Computed values

DFT-r2SCAN gives CoLiMn2S4 in #121 a formation enthalpy of -1.0 eV/atom.
DFT-r2SCAN predicts that Si5Y2 in #2 has a formation enthalpy of -0.5 eV/atom.
DFT-r2SCAN gives GeMo2N4 in Pc a formation enthalpy of -0.4 eV/atom.
r2SCAN+rVV10 gives AuCrSnTe5 in #8 a formation enthalpy of -0.2 eV/atom.
r2SCAN+rVV10 gives NbS3 in #11 a formation enthalpy of -0.9 eV/atom.
DFT-r2SCAN predicts that IrSe6SiSr2 in #4 has a formation enthalpy of -1.2 eV/atom.
DFT-r2SCAN predicts that AlB3CoHO8 in #11 has a formation enthalpy of -2.2 eV/atom.
DFT-r2SCAN predicts that B3CuNb5 in #127 has a formation enthalpy of -0.6 eV/atom.
r2SCAN+rVV10 predicts that Mn2NbSn in #225 has a formation enthalpy of -0.1 eV/atom.
r2SCAN+rVV10 gives MgSe3Zr in #70 a formation enthalpy of -1.5 eV/atom.
DFT-r2SCAN predicts that GaTi2SiN5 in P21/c has a formation enthalpy of -1.2 eV/atom.
DFT-r2SCAN predicts that Al3NO5Ti in #1 has a formation enthalpy of -2.9 eV/atom.
r2SCAN+rVV10 gives Be3P4Sb2 in #2 a formation enthalpy of -0.2 eV/atom.
r2SCAN+rVV10 gives K7Te16Ti8 in #166 a formation enthalpy of -1.0 eV/atom.
r2SCAN+rVV10 predicts that CO2Zr2 in #11 has a formation enthalpy of -2.6 eV/atom.
DFT-HSE06 predicts that Cs2NiO3 in #63 has a formation enthalpy of -1.0 eV/atom.
r2SCAN+rVV10 predicts that GaMoSbSe5 in #1 has a formation enthalpy of -0.6 eV/atom.
DFT-r2SCAN gives Cu2GeNiS4 in #42 a formation enthalpy of -0.4 eV/atom.
r2SCAN+U gives GaNiO3 in #161 a formation enthalpy of -1.5 eV/atom.
DFT-r2SCAN gives NiSi2Tc in #62 a formation enthalpy of -0.5 eV/atom.
r2SCAN+U predicts that MnAlO2(BO3) in P21/c has a formation enthalpy of -2.6 eV/atom.
DFT-r2SCAN gives BaCNi in #139 a formation enthalpy of 0.0 eV/atom.
r2SCAN+rVV10 gives Nb2O7Si in #5 a formation enthalpy of -3.0 eV/atom.
Experimentally, GaSe (P-6m2) has a formation enthalpy of -159 kJ/mol, or -0.824 eV/atom (298 K). vdW-DF-cx gives GaSe in #15 a formation enthalpy of -0.5 eV/atom.